r2SCAN+rVV10 predicts that Hf<sub>4</sub>InSn [P4/mcc] has an average DOS within approximately ±0.4 eV of the Fermi level of 0.664 states/eV per atom.
r2SCAN predicts that Pb substituting for Mg (site 2 of 3) in SrMg9Y2 [C2/m] (1 in 27) (remark: doubtful: it includes the strain energy of another functional's geometry) has a substitutional energy of -0.87 eV.
optB88-vdW gives Ag16SiGe [C2/m] (remark: doubtful: it includes the strain energy of another functional's geometry) a mixing energy relative to Ag<sub>8</sub>Ge and Ag<sub>8</sub>Si in the I4/mmm structure of 0.362 meV atom⁻¹.
HSE06 predicts that the (11-20) surface plane of TiNb<sub>2</sub>Ru<sub>3</sub> [P-3m1] (8.8 Å thick) (remark: doubtful: it includes the strain energy of another functional's geometry) has a surface formation energy of 2.12 J m-2.
rev-vdW-DF2 gives tetragonal ZrOS [P4/nmm] a volume of 13.7 Å³ per atom. As measured, ZrOS (P213) has a volume of 15.40 Å³/atom (diffraction).
PBEsol predicts that the (11-20) surface of SrNi2F6 [P-31m] (5.2 Å film) has a surface formation energy of 0.56 J m-2.
MS2 gives an ultrathin sheet of beta-As<sub>2</sub>Te<sub>3</sub> (2L) an ionization potential (IP) of 4.79 eV.
PET-OMat-S (machine-learned potential) predicts that PdPtNi<sub>3</sub>GeSi<sub>3</sub> [Pm] has a G<sub>H</sub> of 34.81 GPa, an aggregate Young's modulus Y (VRH) of 97.32 GPa, a Γ-point frequency of the computational cell's topmost phonon branch of 365.9 cm^-1, a mixing energy relative to Pd<sub>2</sub>Ni<sub>3</sub>GeSi<sub>3</sub> and Pt<sub>2</sub>Ni<sub>3</sub>GeSi<sub>3</sub> in the Amm2 structure of -3.481 meV atom⁻¹, a ν<sub>VRH</sub> of 0.398 and a longitudinal acoustic velocity (polycrystalline average) of 4.827 km s⁻¹.
PBEsol predicts that the neutral point defect Vac<sub>Ti</sub> in YTi<sub>2</sub>Rh<sub>2</sub> [I4/mmm] (25-atom supercell, elemental reference states) has a defect formation energy of 2.63 eV.
WC predicts that the (110) surface of Cd4S3Se [Pmn21] (10.9 Å film) (remark: doubtful: it includes the strain energy of another functional's geometry) has a surface formation energy of 0.36 J m-2.
PBEsol predicts that the neutral point defect Vac<sub>Tl</sub> in NiTl<sub>2</sub>PbO<sub>6</sub> [C2] (30-atom simulation cell) (remark: doubtful: the cell isn't fully relaxed) has an average DOS within approximately ±0.4 eV of the Fermi level of 0.408 states/eV per atom, a degree of spin polarisation around E<sub>F</sub> of -65.67 %, a total magnetization of the cell of 3.017 μB and a maximum spin magnetic moment on a single atom of 0.641 μB.
r2SCAN predicts that the neutral point defect Mn<sub>Ca</sub> in Ca<sub>2</sub>MnWN<sub>4</sub> [Pmn2<sub>1</sub>] (32-atom simulation cell) has a total magnetization of the cell of 5 μB and a maximum spin magnetic moment on a single atom of 4.113 μB.
PBEsol predicts that Ge substituting for As in Ag3AsS4 [Pmn21] (1 in 4) has a calculated ε(lowest unoccupied) − ε(highest occupied) of 0.000 eV.
HSE06 gives the (001) surface plane of YTiF<sub>6</sub> [Fm-3m] (4.1 Å thick) an ionization potential (IP) of 5.34 eV.
PBEsol predicts that MgCdZn2S4 [I-42m] has a static k value of 8.6.
WC predicts that the point defect Ga<sub>B</sub> in Ni<sub>2</sub>B [I4/mcm] (1/8 substitution) has an average DOS within approximately ±0.4 eV of the Fermi level of 0.701 states/eV per atom.